DFT results

We ran PBE on TaNbN [P4/nmm, tetragonal] and found that its cell volume per atom is 13.2 Å³ per atom.

We ran PBEsol on the (1 1 0) surface plane of zinc-blende indium monobismuthide (d_slab = 9.5 Å) and found that its electron affinity χ is 3.95 eV.

When Ga substituting for Si in dizirconium silicide [I4/mcm, tetragonal] (1/8 substitution) is calculated with PBEsol, the energy of substitution is 1.00 eV.

When Au substituting for Pt (site 2 of 8) in Pt2GeSi [Pm, monoclinic] (1/16 substitution) is calculated with r2SCAN, the DOS near EF (about ±0.4 eV) is 0.261 states/eV per atom.

When an isolated sheet of Hf4Se3S5 [Cm, monoclinic] (1 monolayer) is calculated with HSE06@PBE, the electron affinity χ is 4.71 eV.

We ran LDA on a neutral Ta vacancy in TaMoS2Se2 [P-6m2, hexagonal] (biaxially strained by -3% in the (0001) plane (ordered-cell indices), supercell of 24 atoms, chemical potentials of the pure elements) (remark: doubtful: it includes the strain energy of another functional's geometry) and found that its ΔEf is 2.88 eV.

When a neutral Ge vacancy in SnGeO4 [P2/c, monoclinic] (24-atom simulation cell) is calculated with PBEsol, the net μ_spin per cell is 4 μB and the max. atomic spin moment ms is 0.606 μB.

We ran LDA+U on an isolated sheet of CuSnO2 [P4mm, tetragonal] (2-layer stack) (remark: doubtful) and found that its DOS near EF (about ±0.2 eV) is 0.322 states/eV per atom.

We ran PBE on Co4Si3Ge [R3] and found that its E_form is -0.48 eV per atom.

We ran PET-OMat-S (machine-learned potential) on a neutral Ga vacancy in zinc-blende GaP [F-43m] (32-atom cell, Ga-rich) and found that its ΔEf is 4.30 eV.

When a sheet of AlIn2Se2S is calculated with PBE (remark: doubtful), the electron affinity χ is 4.16 eV.

We ran rev-vdW-DF2 on GeBi2Se2Te2 [R3m] and found that its cell volume per atom is 29.9 Å³ per atom.

When the (1 0 0) surface plane of orthorhombic Ag3Sn (d_slab = 4.9 Å) is calculated with r²SCAN+rVV10 (remark: doubtful: it includes the strain energy of another functional's geometry), the E_surf is 0.93 J/m^2.

When the (0 1 0) surface plane of SnSiO4 [Cmmm, orthorhombic] (d_slab = 12.9 Å) is calculated with MS2, the electron affinity χ is 5.66 eV.

When the (1 0 0) surface plane of TiW2 [Fmmm, orthorhombic] (d_slab = 6.3 Å) is calculated with r²SCAN+rVV10, the DOS near EF (about ±0.2 eV) is 1.210 states/eV per atom.

When the (100) surface of RuNi2Si6 [I4/mmm] (7.8 Å film) is calculated with PBE, the WF is 4.76 eV.

We ran PBEsol on Hf substituting for Bi in Bi2Si3O9 [P63/m, hexagonal] (1/4 substitution) and found that its unit-cell edge length a is 6.711 Å, its c lattice constant is 9.855 Å, its mean dopant–neighbour distance over the 3 closest atoms is 2.047 Å and its atomic volume change ΔΩ/Ω0 is 0.037 %.

When Na substituting for Ta in TaNbVN3 [P3m1, trigonal] (1/4 substitution) is calculated with LDA, the energy of substitution is 4.24 eV.

We ran PET-OMat-S (machine-learned potential) on Cs3V2CrF12 [Amm2, orthorhombic] and found that its cell volume per atom is 18.8 Å³ per atom.

When Ge substituting for Al in W2AlGaB2 [C2] (1 in 5) is calculated with r²SCAN+SOC, the DOS near EF (about ±0.4 eV) is 0.203 states/eV per atom.

When tantalum(V) oxide [Cmmm, orthorhombic] is calculated with HSE06@PBE, the calculated energy gap is 3.94 eV. In experiments on Ta2O5 (phase not stated), the band gap is 3.9 eV.

We ran PBE+U on a neutral Zn-on-Sn antisite defect (site 2 of 2) in MgZnSn2O6 [R3, rhombohedral] (40-atom simulation cell) and found that its net μ_spin per cell is 2 μB and its max. atomic spin moment ms is 0.186 μB.

When the (0001) surface plane of beta-trisilicon tetranitride (d_slab = 7.3 Å) is calculated with PBE0@PBE, the electron affinity χ is 3.04 eV. Experiment gives Si3N4 (amorphous) an electron affinity of 2.1 eV.

When the (0 1 0) surface plane of NiCuAl2 [Cm, monoclinic] (d_slab = 4.4 Å) is calculated with r2SCAN, the WF is 4.42 eV.

When an isolated sheet of 1T-SnSSe (4-layer stack) is calculated with r²SCAN+D3(BJ) (remark: doubtful), the valence band maximum below the vacuum level is 5.79 eV.

When Hf2ZrMoPb2 [Immm, orthorhombic] is calculated with AM05, the DOS near EF (about ±0.2 eV) is 0.516 states/eV per atom.

We ran LDA on the (11-20) surface plane of wurtzite indium(III) arsenide (d_slab = 8.7 Å) (remark: doubtful: it includes the strain energy of another functional's geometry) and found that its E_surf is 0.57 J/m^2. As measured, InAs (F-43m) has a surface energy of 0.43 J/m² (single crystal, (110) face, indentation).

When metallic lead [Im-3m, cubic] is calculated with LDA, the cell volume per atom is 29.6 Å³ per atom. In experiments on Pb (Fm-3m), the volume is 30.32 Å³/atom (diffraction).

We ran PBEsol on the (0 0 1) surface plane of face-centered cubic palladium (d_slab = 3.9 Å) and found that its E_surf is 1.90 J/m^2. Experimentally, Pd (fcc, Fm-3m) has a mean surface energy of 2.1 J/m².

When Bi substituting for Si in WSiC2 [P63mc, hexagonal] (dopant: Bi, 5.56%) is calculated with LDA, the DOS near EF (about ±0.4 eV) is 0.383 states/eV per atom.

When Ga2PSb [R3m] is calculated with PBEsol, the unit-cell edge length a is 4.091 Å and the c lattice constant is 40.09 Å.

We ran GFN1-xTB (tight binding) on NbWMo2Se8 [P3m1, trigonal] and found that its DOS near EF (about ±0.4 eV) is 0.281 states/eV per atom.